Computed values

| Crystal | Space group | System | Functional | Remark | Calculated smallest direct gap [eV] | measured |
|---|---|---|---|---|---|---|
| SrYAgSSe$_{2}$ | Cmcm, no. 63 | (110) facet, 7.8 Å film | HSE03 | - | 2.597 | - |
| Cs2Sb | Pnma | - | r²SCAN | - | 0.601 | - |
| InGaSb$_{2}$ | Pmc2$_{1}$, no. 26 | (110) facet, 3.9 Å film | GW (G0W0@PBEsol) | - | 2.455 | bulk Ga0.5In0.5Sb (alloy, F-43m): band gap 0.34 eV |
| PbClBr | Pnma, no. 62 | - | HSE | - | 4.450 | - |
| MgCd$_{4}$Se$_{5}$ | I$\bar{4}$, no. 82 | (100) facet, 19.1 Å film | BEEF-vdW | - | 0.637 | - |
| GaBiO$_{4}$ | Cmmm, no. 65 | (100) facet, 9.9 Å film | HSE | - | 0.348 | - |
| AsP | C2/m | sheet, 3 layers | HSE06+D3(BJ) | - | 1.002 | bulk P0.5As0.5 (alloy, Cmce): band gap 0.26 eV (absorption edge from polarised infrared reflection) |
| FrScSe$_{2}$ | P6$_{3}$/mmc, no. 194 | - | HSE | - | 2.612 | - |
| In2Al3N5 | C2 | (100) surface, 10.9 Å film | HISS | - | 2.141 | - |
| ZrSnTe$_{4}$ | Imma, no. 74 | (110) facet, 11.2 Å film | HSEsol | - | 0.486 | - |
| CdTiTeO$_{6}$ | P312, no. 149 | - | HSE | - | 4.367 | - |
| Cs$_{2}$N$_{3}$Br | P4/mbm, no. 127 | (100) facet, 12.5 Å film | HSEsol | - | 4.864 | - |
| Ba$_{5}$SnS$_{6}$ | C2/m, no. 12 | (010) facet, 13.3 Å film | GGA-PBEsol | - | 1.865 | - |
| Ga$_{2}$PAs | - | film, in (010) orientation,, about 14 Å thick ({11-20} on the underlying hexagonal axes) | r²SCAN | - | 1.038 | - |
| Mg2Zn3S5 | I-4m2 | (100) surface, 3.9 Å film | r²SCAN+D3(BJ) | - | 3.523 | - |
| rutile MgF2 | P42/mnm | (001) surface, 13.8 Å film | HSE | - | 8.118 | bulk MgF2 (P42/mnm): band gap 12.2 eV |
| Ge$_{8}$S$_{3}$Se$_{3}$Te$_{2}$ | Cm, no. 8 | - | HISS | - | 1.693 | - |
| Ag$_{2}$CdP$_{2}$S$_{6}$ | C2/c, no. 15 | nanosheet, 2 layers | HSE06+D3 | - | 3.076 | bulk Ag2CdP2S6 (C2/c): band gap 2.49 eV (298 K, diffuse reflectance) |
| BaTlSb | P6$_{3}$mc, no. 186 | (10$\bar{1}$0) facet, 12.6 Å film | HSE | - | 0.756 | - |
| Ca$_{2}$CdAsBi | Cmc2$_{1}$, no. 36 | (010) facet, 8.1 Å film | GGA-PBEsol | - | 0.620 | - |
| Lu$_{2}$Ge$_{2}$O$_{7}$ (lutetium pyrogermanate) | C2/m, no. 12 | - | r²SCAN | - | 4.515 | - |
| Rb$_{2}$PdCl$_{3}$I | Amm2, no. 38 | - | sX-LDA | - | 2.001 | - |
| KTe | P63/mmc | (11-20) surface, 11.1 Å film | DFT-LDA | - | 0.694 | - |
| Cd$_{5}$OS$_{4}$ | I$\bar{4}$m2, no. 119 | (100) facet, 8.1 Å film | optPBE-vdW | doubtful: the cells may differ in a second way, such as a distortion that only some of them made, so their differences needn't come from the stated change | 1.173 | - |